La2Au2Ga in P4/mbm, (100) face, 3.9 Å thin film / DFT-PBEsol / mean density of states in a window of roughly ±0.2 eV centred on E_F: 1.149 states/eV per atom
Ti2Ag3 in P4/nmm / DFT-PBEsol / mean density of states in a window of roughly ±0.2 eV centred on E_F: 0.516 states/eV per atom / spin polarization around the Fermi energy: 4.91 % / G_H: 43.93 GPa / E_Hill: 118.8 GPa / elastic modulus C11: 152.6 GPa / elastic modulus C12: 139.6 GPa
Au3In4Sn2 in I-4m2, (100) face, 9.3 Å thin film / r²SCAN+SOC / mean density of states in a window of roughly ±0.2 eV centred on E_F: 0.396 states/eV per atom
NbPd in P4/mmm, (101) surface, 9.2 Å film / SCAN+rVV10 (remark: doubtful) / mean density of states in a window of roughly ±0.2 eV centred on E_F: 0.915 states/eV per atom
Co3Ni in Pm-3m, (111) face, 4.0 Å thin film / DFT-HSE06 (remark: doubtful: the cells may be in different spin or electronic states, so their differences needn't come from the stated change) / mean density of states in a window of roughly ±0.2 eV centred on E_F: 0.153 states/eV per atom / spin polarization around the Fermi energy: 5.33 % / largest local magnetic moment (spin contribution): 2.129 μ_B
ScZrN2 in P4/mmm, (110) surface, 11.3 Å film / r²SCAN+SOC / mean density of states in a window of roughly ±0.2 eV centred on E_F: 0.276 states/eV per atom
Ca3PtGa3Sn2 in P-62m, (10-10) surface, 12.5 Å film / DFT-PBEsol / mean density of states in a window of roughly ±0.2 eV centred on E_F: 0.500 states/eV per atom
TaAl in P63/mmc, (10-10) face, 12.6 Å thin film / r²SCAN+SOC / mean density of states in a window of roughly ±0.2 eV centred on E_F: 0.530 states/eV per atom
AuTe2Cl in Cm, (010) face, 6.0 Å thin film / DFT-r2SCAN (remark: doubtful) / mean density of states in a window of roughly ±0.2 eV centred on E_F: 0.317 states/eV per atom
SrRhNiSb2 in P4/nmm, (100) face, 6.7 Å thin film / HLE17 / mean density of states in a window of roughly ±0.2 eV centred on E_F: 0.627 states/eV per atom
Rh2CoSb in I4/mmm / DFT-HSE06 / mean density of states in a window of roughly ±0.2 eV centred on E_F: 0.261 states/eV per atom / spin polarization around the Fermi energy: -5.75 % / largest local magnetic moment (spin contribution): 2.298 μ_B; vs experimental value: ordered moment 1.95 μB (single crystal, for Co, 25 K, XMCD sum rules)
AuGa2 in Fm-3m, (111) face, 3.5 Å thin film / DFT-PBEsol / mean density of states in a window of roughly ±0.2 eV centred on E_F: 0.376 states/eV per atom